Computed values

PBEsol run on L10 PtMn (remark: doubtful: the run may have ended in a false, metastable or unconverged electronic or spin state) finished: mean atomic volume = 13.9 Å^3/atom [lab value: volume = 13.79 Å³/atom (diffraction)]
r2SCAN run on Mg2Cu (No. 180), uniaxial strain ∥ [1-100]: +2% finished: mean atomic volume = 17.8 Å^3/atom [lab value: unstrained Mg2Cu (Fddd): volume = 18.22 Å³/atom (diffraction)]
PBE+SOC run on BaIn2Al2 (No. 44) (remark: doubtful: it includes the strain energy of another functional's geometry) finished: ΔEf = -0.31 eV per atom
revPBE run on wurtzite aluminum antimonide finished: mean atomic volume = 30.6 Å^3/atom [lab value: AlSb (F-43m): volume = 28.86 Å³/atom (diffraction)]
RPBE run on ordered In1.5Ga0.5O3 (No. 146), (0001) plane strained biaxially by +0.75% finished: electron effective mass = 0.17 m_e
PBE run on antimony selenide, 2D sheet finished: VBM depth below vacuum = 5.49 eV
PBEsol run on BeCo3O4 (I-42m) (remark: not the ground state; doubtful) finished: magnetic moment per atom = 0.86 μB per atom
CHGNet 0.3.0 (machine-learned potential) run on Na2NiTiO4 (No. 10), (100) plane strained biaxially by +1.5% finished: E_strain = 2.320 meV atom⁻¹, average in-plane stress (tensile positive) = 2.249 GPa
PBE run on NaLiTa2O6 (No. 146) finished: ΔEf = -2.68 eV per atom
PET-MAD-S 1.6 (machine-learned potential) run on ordered SnS0.5Te0.5 (No. 8), -3% strain along the [100] axis, no transverse cell relaxation finished: E_strain = 3.524 meV atom⁻¹, uniaxial tensile stress (negative in compression) = -1.322 GPa
HSE06@PBE run on ZrSSe (No. 12), +1.5% strain along the [010] axis, no transverse cell relaxation finished: calculated Eg^dir = 1.394 eV
PBEsol run on In8P7As (R3), -3.6% uniaxial strain along [0001] finished: E_strain = 8.912 meV atom⁻¹, uniaxial tensile stress (negative in compression) = -3.219 GPa
PBEsol run on vanadium ditelluride, 2D sheet, lattice fixed to that of MoTe2 (remark: doubtful) finished: density of states within about 0.2 eV of the Fermi energy = 0.451 states/eV per atom, electron spin polarization in an energy window around EF = -14.70 %
PBE run on W2In2GaC (Amm2) finished: density of states within about 0.2 eV of the Fermi energy = 0.503 states/eV per atom
r2SCAN run on In2Al4As4BiP (No. 156), at 1.5 GPa finished: density of states within about 0.4 eV of the Fermi energy = 0.126 states/eV per atom
MACE-MPA-0 (machine-learned potential) run on Ba2ScNbSe6 (No. 225) finished: ΔEf = -1.41 eV per atom
PET-OMat-S (machine-learned potential) run on In2GaBAs4 (No. 82), (100) plane strained biaxially by -2% finished: mean atomic volume = 22.8 Å^3/atom
PBEsol run on AgIn4 (C2/m), on the lattice of CuIn4 finished: calculated band gap Eg = 0.00 eV
PBE run on ordered Al3Si0.5Ge0.5 (No. 187), uniaxial strain ∥ [1-100]: -1.5% finished: calculated band gap Eg = 0.00 eV
PBEsol run on tin selenide, 2D sheet, lattice fixed to that of GeSe finished: mean nearest-neighbor separation = 2.722 Å, geometric thickness (center to center of the outermost atoms) = 3.398 Å, mean distance d_avg of the 3 nearest atoms from the Sn site = 2.845 Å
PET-OMat-S (machine-learned potential) run on Ti2V3Mo3 (No. 25) finished: frequency of the lowest Γ-point optical mode (negative values denote imaginary frequencies) = 93.25 cm^-1
PBE run on ordered IrGe0.5Si0.5 (No. 4), +1.5% biaxial strain parallel to (001), zero out-of-plane strain finished: mean nearest-neighbor separation = 2.533 Å, min. Ge–1NN distance = 2.522 Å, distance from germanium to the furthest atom in its first coordination sphere = 3.083 Å
PET-OMat-S (machine-learned potential) run on In2AuSb3 (No. 44) finished: mean atomic volume = 34.3 Å^3/atom
PBEsol run on CdMg2ZnS3Se (No. 8) finished: electron effective mass = 0.19 m_e
rVV10 run on germanium selenide, 2D sheet finished: electron affinity χ = 3.57 eV
PBE run on Zn2Cd2SeTe3 (No. 160), -3.6% biaxial strain parallel to (0001), zero out-of-plane strain finished: mean nearest-neighbor separation = 2.599 Å, min. Cd–1NN distance = 2.643 Å, distance from cadmium to the furthest atom in its first coordination sphere = 2.809 Å
r2SCAN run on Ta2AlCN2 (No. 6) finished: calculated band gap Eg = 0.00 eV
PBEsol run on manganese aluminum boride MAB phase finished: magnetic moment per atom = 0.14 μB per atom
PBE run on ZnBi2O6 (No. 31), +2.4% strain along the [010] axis, no transverse cell relaxation finished: E_strain = 1.843 meV atom⁻¹, uniaxial tensile stress (negative in compression) = 1.879 GPa
RPBE run on rock-salt scandium nitride, uniaxial strain ∥ [001]: +1% finished: mean atomic volume = 11.8 Å^3/atom [lab value: unstrained ScN (Fm-3m): volume = 10.94 Å³/atom (diffraction)]
r2SCAN run on Ga5AlP6 (No. 21), (001) plane strained biaxially by -2.4% finished: directional harmonic mean hole mass ⟨1/mh*⟩⁻¹ = 0.255 m_e, E_strain = 11.45 meV atom⁻¹, average in-plane stress (tensile positive) = -3.876 GPa
LDA run on SnSe2, sheet, -1.2% biaxial strain in its plane (remark: without LO-TO splitting) finished: highest Γ-point phonon frequency = 269 cm^-1